Simulation summary

crystal; space group; case; theory; remark; V/N [Å³/atom]; lab value
wurtzite ZnS; P63mc; -1.6% uniaxial strain along [11-20]; PET-OMAD-S (machine-learned potential); -; 19.1; unstrained ZnS (P63mc): volume 19.81 Å³/atom (diffraction)
Mg3Te2S; Cc; -1.5% biaxial strain in the (001) plane; r²SCAN; -; 29.0; -
scheelite-type barium tungstate; -; -1% biaxial strain in the (001) plane; r²SCAN; -; 16.7; -
Sc2Zr2CoNiZn2; I4mm; at 8 GPa; HSE06; -; 16.1; -
barium disilicide; P4332; -; r²SCAN; -; 25.5; BaSi2 (P-3m1): volume 25.20 Å³/atom (diffraction)
Mg2Cd3S5; R-3m; -; PBEsol; -; 18.8; -
HgMgSe2; Pmc21; +3.6% biaxial strain in the (001) plane; HSE06; -; 29.0; -
Ru2CuAl3; P4/mmm; -; PBEsol; -; 13.1; -
CrMo3Ru2; R-3m; +1.2% biaxial strain in the (11-20) plane; PBEsol; -; 14.6; -
Al4NP2As; R3m; -; HSE06; -; 18.3; -
RuNiGaMg; Pmmm; -; r2SCAN+rVV10; -; 13.2; -
LaBi2O4Br; P4/mmm; +1.6% uniaxial strain along [100]; PET-OMAD-S (machine-learned potential); -; 18.4; -
SrRu2BGe2; P4/mmm; -; PBEsol; -; 16.2; -
Li2O; Fm-3m; +0.8% uniaxial strain along [110]; PET-OMAD-S (machine-learned potential); -; 8.0; unstrained Li2O (Fm-3m): volume 8.23 Å³/atom (diffraction)
chalcopyrite silver aluminum selenide; -; -1% uniaxial strain along [100]; PET-OMAD-S (machine-learned potential); -; 24.0; unstrained AgAlSe2 (I-42d): volume 23.83 Å³/atom (diffraction)
HfZrSb; C2/c; -; MACE-MPA-0 (machine-learned potential); -; 22.3; -
HfRuAl2; I-4m2; -; PET-MAD-S 1.6 (machine-learned potential); -; 15.7; -
Ba2CaZnC4O12; Pm; -; SevenNet-l3i5+D3(BJ) (machine-learned potential); -; 12.9; -
La3TeS2; P-3m1; -; r²SCAN; -; 28.2; -
Sn2CrMoS8; P3m1; -; rVV10; "not the ground state; doubtful: two programs disagree under rVV10"; 20.7; -
RbAgO2; Pmmm; -; LDA; -; 16.0; -
PtCu; P4mm; -; r2SCAN+SOC; -; 13.4; -
NaLi2Ce3S6; C2/m; -; PBEsol; -; 21.9; -
In3Se2; C2/m; -; LDA; -; 25.2; -